Calculated properties

compound	space group	method	mean atomic volume [Å3/atom]	measured
Li2ZrTeO6	R3	SevenNet-0 (machine-learned potential)	11.2	volume 10.70 Å³/atom (diffraction)